With r2SCAN, we obtain for monoclinic Zr3TiN (space group C2/m) a mean atomic volume of 18.5 A^3/atom.
With r2SCAN, we obtain for orthorhombic Ti4ZnN2 (space group Cmcm) a mean atomic volume of 12.3 A^3/atom.
When Ta2C (P-3m1) is measured, the volume is 13.77 Å³/atom (293 K, diffraction). Calculations on α-Ta2C (space group P-3m1) with r2SCAN+rVV10 yield a mean atomic volume of 13.7 A^3/atom.
Calculations on RbInO2 (space group R-3m) with r2SCAN yield a mean atomic volume of 15.5 A^3/atom.
Calculations on orthorhombic Cu6InGe (space group Pmm2) with r2SCAN+rVV10 yield a mean atomic volume of 12.9 A^3/atom.
With r2SCAN, we obtain for trigonal Sr2PdSn6 (space group P-3m1) a mean atomic volume of 27.0 A^3/atom.
Calculations on cubic Rh2ZnSi (space group Fm-3m) with r2SCAN yield a mean atomic volume of 12.8 A^3/atom.
Calculations on orthorhombic Nb2C (space group Pnnm) (non-spin-polarized) with r2SCAN yield a mean atomic volume of 14.0 A^3/atom.
Calculations on CaYNi (space group Cmcm) with r2SCAN yield a mean atomic volume of 27.2 A^3/atom.
With r2SCAN+rVV10, we obtain for hexagonal La3MgBi5 (space group P63/mcm) a mean atomic volume of 30.2 A^3/atom.
In experiments on BaSeO4 (Pnma), the volume is 15.65 Å³/atom (diffraction). Calculations on BaSeO4 (space group Pnma) with r2SCAN yield a mean atomic volume of 15.8 A^3/atom.
Calculations on orthorhombic Y3CrC3 (space group Cmcm) with PBEsol yield a mean atomic volume of 15.7 A^3/atom.